Computed values

PET-OMat-S (machine-learned potential) gives MnCoIn (space group I4mm) a volume of 15 Å3/atom.
rVV10 gives C<sub>4</sub>H<sub>12</sub>Ge (space group Pnma, orthorhombic) a volume of 9 Å3/atom.
EAM (force field) gives Al<sub>4</sub>Co<sub>5</sub>Fe (space group P4/mmm, tetragonal) (P = 10 GPa) a volume of 12 Å3/atom.
HISS gives V5Mo4 (space group P-3m1) a volume of 14 Å3/atom.
DFT-r2SCAN gives BiPd<sub>2</sub>Te (space group P-6m2, hexagonal) ([1-100] axis strained uniaxially by -1.2%) a volume of 22 Å3/atom.
When Co3Ti (Pm-3m) is measured, the volume is 11.80 Å³/atom (diffraction). DFT (LDA) gives Co<sub>3</sub>Ti (space group I4/mmm, tetragonal) (remark: doubtful) a volume of 11 Å3/atom.
MACE-MPA-0 (machine-learned potential) gives CrTi<sub>8</sub> (space group I4/mmm, tetragonal) a volume of 16 Å3/atom.
PET-MAD-S 1.6 (machine-learned potential) predicts that BeSe<sub>2</sub> (space group Pnnm, orthorhombic) has a volume of 18 Å3/atom.
DFT-PBEsol gives GeSiTaV<sub>2</sub>W (space group Pm, monoclinic) a volume of 14 Å3/atom.
As measured, unstrained CdO (Fm-3m) has a volume of 12.95 Å³/atom (diffraction). MACE-MPA-0 (machine-learned potential) gives cadmium oxide (CdO) (space group Fm-3m, cubic) ([001] axis strained uniaxially by -3%) a volume of 13 Å3/atom.
r2SCAN+rVV10 gives Ag2CuGa2 (space group I4mm) a volume of 16 Å3/atom.
DFT-r2SCAN predicts that ordered Ta<sub>0.5</sub>Nb<sub>2.5</sub>Ir (space group P-4m2, tetragonal) has a volume of 17 Å3/atom.
MACE-MPA-0 (machine-learned potential) predicts that SSe<sub>3</sub>SiSn<sub>2</sub> (space group Cc, monoclinic) has a volume of 30 Å3/atom.
DFT-r2SCAN predicts that Ge<sub>3</sub>Nb<sub>2</sub> (space group C2/m, monoclinic) has a volume of 17 Å3/atom.
In the lab, Pt3V (Pm-3m) shows a volume of 14.49 Å³/atom (diffraction). DFT (LDA) gives L12 Pt<sub>3</sub>V a volume of 14 Å3/atom.
PBEsol+D3(BJ)-ATM gives Na<sub>2</sub>S<sub>2</sub>SnTe (space group Imm2, orthorhombic) a volume of 30 Å3/atom.
r2SCAN+D3(BJ) gives F<sub>8</sub>MgO<sub>2</sub>V<sub>2</sub> (space group C2/m, monoclinic) (P = 1 GPa) a volume of 13 Å3/atom.
r2SCAN+D3(BJ) predicts that SeTe<sub>5</sub>Ti<sub>3</sub> (space group P3m1, trigonal) has a volume of 26 Å3/atom.
As measured, Ag3Sn (Pmmn) has a volume of 18.49 Å³/atom (diffraction). r2SCAN-L gives epsilon-Ag3Sn (space group Pmmn) a volume of 19 Å3/atom.
DFT-HSE06 gives Cd<sub>3</sub>Mg<sub>2</sub>Se<sub>4</sub>Te (space group Imm2, orthorhombic) a volume of 29 Å3/atom.
DFT-r2SCAN predicts that AlGaN2 (space group P3m1) has a volume of 11 Å3/atom.
DFT-r2SCAN gives Hf2ZrTiO8 (space group P-42m) a volume of 11 Å3/atom.
DFT-PBEsol gives MgPb<sub>3</sub>S<sub>6</sub>Sn<sub>2</sub> (space group P3m1, trigonal) a volume of 24 Å3/atom.
SevenNet-l3i5 (machine-learned potential) gives OsPSb (space group Pmn2<sub>1</sub>, orthorhombic) a volume of 18 Å3/atom.
PET-OMat-S (machine-learned potential) gives AlAu<sub>2</sub>Ti<sub>2</sub>Tl (space group P-4m2, tetragonal) a volume of 20 Å3/atom.
DFT-HSE06 predicts that Nb<sub>3</sub>Ru<sub>5</sub>Ti<sub>2</sub> (space group P4/mmm, tetragonal) (P = 2.5 GPa) has a volume of 15 Å3/atom.
SevenNet-0 (machine-learned potential) gives Mg2ZrTiO6 (space group P4/mmm) a volume of 13 Å3/atom.
DFT (LDA) gives O<sub>6</sub>P<sub>2</sub>PtSr (space group R-3m, rhombohedral) a volume of 12 Å3/atom.
HSE06+D3 predicts that TlInCl6 (space group C2) (-1.2% biaxial strain in the (001) plane) has a volume of 28 Å3/atom.
DFT-r2SCAN gives Sc4Pd2AgIn (space group R-3m) a volume of 20 Å3/atom.
DFT-PBEsol predicts that F<sub>2</sub>H<sub>4</sub>K<sub>3</sub>Rb<sub>3</sub> (space group C2, monoclinic) has a volume of 23 Å3/atom.
rev-vdW-DF2 predicts that manganese tribromide (MnBr<sub>3</sub>) (space group R-3, rhombohedral) (moments aligned ferromagnetically) has a volume of 27 Å3/atom.